compound  space group  system  functional  remark  result  measured
Al$_3$InAs$_2$Sb$_2$  P3m1  -  DFT-PBEsol  -  C44 22.59 GPa; ν$_{VRH}$ 0.295; H$_V$ (empirical estimate) 4.035 GPa; longitudinal wave speed c$_L$ in a polycrystal 4.514 km/s; polycrystalline shear wave velocity 2.436 km/s; Debye temperature from elastic constants 269.3 K  -
Np  P4/nmm  -  PET-OMat-S (machine-learned potential)  -  V/N 18.5 Å³ per atom  Np (Pnma): volume 19.22 Å³/atom (diffraction)
VCs$_2$Br$_6$  Fm$\bar{3}$m  antimony at the vanadium position, 1 in every 4 substituted  DFT-HSE06  -  M$_{tot}$ per cell 4 Bohr magnetons; max. atomic spin moment m$_s$ 1.389 Bohr magnetons  -
Ga$_2$Fe$_2$YC  P4/mmm  lutetium at the yttrium position, 1 in every 4 substituted  DFT-r2SCAN  -  energy of substitution 0.21 eV  -
GaV$_2$  -  (110) film, ca. 11 Å thick, outermost gallium exchanged for germanium  DFT (LDA)  -  mean density of states in a window of roughly ±0.2 eV centred on E$_F$ 1.073 states/eV per atom; spin polarization ratio near the Fermi energy -15.09 %; max. atomic spin moment m$_s$ 0.393 Bohr magnetons  -
FeZr$_2$Si$_2$  P4/mbm  -  DFT-r2SCAN  -  lattice parameter along the a axis 6.180 Å; lattice parameter c 4.168 Å; mass density 6.143 g/cc; average nearest-neighbor distance ⟨d$_{NN}$⟩ 2.494 Å; minimum nearest-neighbour distance 2.390 Å  -
Cd2HgS2Se  Cmc21  (100) surface, 6.3 Å film  DFT-r2SCAN  -  electron affinity χ 4.12 eV  -
ordered Hg$_{0.5}$Zn$_{0.5}$Se  P3m1  cadmium at the zinc position (site 4 of 4), 1 in every 12 substituted  DFT-HSE06  doubtful: it includes the strain energy of another functional's geometry  energy of substitution 0.10 eV  -
Fr2SiCl6  Fm-3m  -  r2SCAN0  -  theoretical max. energy gap near E$_F$ 5.803 eV; theoretical energy gap between occupied and unoccupied states 5.803 eV  -
Au$_4$NiY$_5$  P4/mmm  (110) surface, thickness t = 7.5 Å  DFT (LDA)  -  mean density of states in a window of roughly ±0.2 eV centred on E$_F$ 0.865 states/eV per atom  -
Ta3Si5C8  Pm  neutral Si vacancy (site 4 of 5), 32-atom cell, from the pure elements  PET-OMat-S (machine-learned potential)  -  ΔE$_f$ 2.02 eV  -
Pt$_2$YCa  P4/mmm  -  DFT-r2SCAN  -  formation energy per atom -1.16 eV atom⁻¹  -
MoO$_2$  R3m  phosphorus at the oxygen position (site 1 of 2), 1 in every 24 substituted  rev-vdW-DF2  -  theoretical max. energy gap near E$_F$ 0.459 eV; theoretical energy gap between occupied and unoccupied states 0.000 eV  -
In$_2$Sc$_3$Mg  P4/mmm  (110) surface, thickness t = 5.0 Å  DFT (LDA)  -  mean density of states in a window of roughly ±0.2 eV centred on E$_F$ 1.361 states/eV per atom  -
Co$_3$Ru$_5$Ge$_2$Si$_6$  P4mm  nickel at the silicon position (site 4 of 6), 16.7% Ni doping  DFT-PBEsol  -  mean density of states in a window of roughly ±0.4 eV centred on E$_F$ 0.606 states/eV per atom; spin polarization ratio near the Fermi energy -13.62 %; max. atomic spin moment m$_s$ 0.747 Bohr magnetons  -
MoMg$_3$N$_4$  C2/m  neutral vacant nitrogen site (site 2 of 3), 48-atom supercell, elemental reference states  r2SCAN+D3(BJ)-ATM  doubtful: it includes the strain energy of another functional's geometry  ΔE$_f$ 3.42 eV  -
CoTeI  Pmmn  sheet, 2 layers  DFT (LDA)  -  vacuum work function 5.20 eV  -
Sn$_8$Cu$_5$Au$_3$  P3m1  neutral vacant gold site (site 1 of 3), 48-atom supercell  r2SCAN+D3(BJ)-ATM  -  mean density of states in a window of roughly ±0.4 eV centred on E$_F$ 0.337 states/eV per atom  -
Au$_4$Cs$_4$I$_3$Br$_9$  Amm2  -  SCAN  doubtful: it includes the strain energy of another functional's geometry  formation energy per atom -1.12 eV atom⁻¹  -
V  Fd$\bar{3}$m  (001) surface, thickness t = 6.3 Å  vdW-DF  -  theoretical E$_g$ 0.00 eV  bulk V (Im-3m): band gap 0 eV (a metal, no gap)
CaPdAgZn  R3m  (11-20) surface, 4.4 Å film  DFT-HSE06  doubtful  vacuum work function 3.88 eV  -
CrCuSrAs$_2$  I$\bar{4}$m2  (100) surface, thickness t = 6.0 Å  r2SCAN+rVV10  -  magnetic moment per atom 0.60 μB/atom  -
NaO2  Pa-3  (001) surface, 10.9 Å film  DFT-PBEsol  -  valence band maximum below the vacuum level 3.85 eV  -
Cu$_5$Ni$_4$Co  C2/m  (100) surface, thickness t = 12.4 Å  WC  doubtful: it includes the strain energy of another functional's geometry  surface energy 2.63 J m-2  -
PbPdF4  I4/mcm  Fe substituting for Pd, 1 in 4  PBEsol+SOC  -  M$_{tot}$ per cell 4.088 Bohr magnetons; max. atomic spin moment m$_s$ 3.696 Bohr magnetons; maximum absolute local orbital moment 0.025 Bohr magnetons  -
Ga$_9$In$_2$Zn$_{10}$Cu$_3$La$_6$  P1  middle dopant–dopant configuration  optPBE-vdW  doubtful: it includes the strain energy of another functional's geometry  pair interaction energy E$_{int}$ (negative values indicate attraction) 0.144 eV  -
Au$_4$SiO$_4$  P4$_2$/n  -  DFT-PBEsol  -  C44 16.07 GPa; ν$_{VRH}$ 0.434; longitudinal wave speed c$_L$ in a polycrystal 2.964 km/s; polycrystalline shear wave velocity 1.011 km/s; Debye temperature from elastic constants 139.5 K  -
W6Si3C2N  P2  -  PET-MAD-S 1.6 (machine-learned potential)  -  arithmetic mean of the Voigt and Reuss shear moduli 116.2 GPa; VRH Young's modulus 305.4 GPa; frequency of the highest optical mode at Γ in the computed cell 677.2 cm⁻¹; E$_{mix}$ (ref. W$_2$SiN and W$_2$SiC, both Pmm2) -10.11 meV atom⁻¹; ν$_{VRH}$ 0.314; longitudinal wave speed c$_L$ in a polycrystal 5.716 km/s  -
YSI  Pmmn  sheet, 1 layer thick  HISS  -  valence band maximum below the vacuum level 7.70 eV  -
Co$_8$FeY$_2$Lu  R3m  -  N12  -  mean density of states in a window of roughly ±0.4 eV centred on E$_F$ 1.329 states/eV per atom; spin polarization ratio near the Fermi energy -53.96 %; max. atomic spin moment m$_s$ 2.405 Bohr magnetons  -
MgTi  P4/nmm  (101) surface, 13.7 Å film  DFT (LDA)  -  vacuum work function 3.66 eV  -
ordered Hf$_{0.75}$Ti$_{0.25}$S$_2$  R$\bar{3}$m  -  DFT-r2SCAN  -  formation energy per atom -1.74 eV atom⁻¹  -